Computed values

NiAs-type MgS [P63/mmc] by HSE06 hybrid DFT -> calculated smallest valence-to-conduction band gap at the same k-point 4.737 eV
CdHgTe2 [P3m1] by Stillinger-Weber (force field) -> mean atomic volume 33.8 Å^3/atom
Hg4SeTe3 [P-4m2] by r2SCAN meta-GGA -> mean atomic volume 34.1 Å^3/atom
LaYAl2O6 [Imm2] by GGA-PBEsol (remark: without LO-TO splitting) -> highest optical phonon frequency at Γ 747 cm⁻¹
CaGa2C2 [P2/m] by r²SCAN+rVV10 -> calculated E_gap 0.00 eV
Zr2Ni [I4/mcm], at 1.5 GPa by GGA-PBEsol -> mean density of states in a window of roughly ±0.2 eV centred on E_F 1.012 states/eV per atom, melting temperature 1336 K [expt.: Zr2Ni (I4/mcm) at ambient pressure: melting point 1393 K]
ZnBi2S4, freestanding sheet by HSEsol -> electron affinity 4.69 eV
ThAl2C [R-3m] by GGA-PBEsol (remark: doubtful: it relaxed to a cell whose proportions differ from the given one's by over 8%; without LO-TO splitting) -> highest optical phonon frequency at Γ 1041 cm⁻¹
MnLa2Se2Te2, freestanding sheet by HSE06 hybrid DFT -> electron affinity 4.35 eV
InGaAl2N4 [P-42m], +1.6% uniaxial strain along [001] by GGA-PBEsol -> strain energy 1.325 meV atom⁻¹, uniaxial tensile stress (negative in compression) 2.361 GPa
W2MoReTe8 [Pm] by optB88-vdW -> mean density of states in a window of roughly ±0.4 eV centred on E_F 0.396 states/eV per atom
Sn2CO2, freestanding sheet, +3% biaxial strain in its plane by r2SCAN meta-GGA -> calculated E_gap 1.27 eV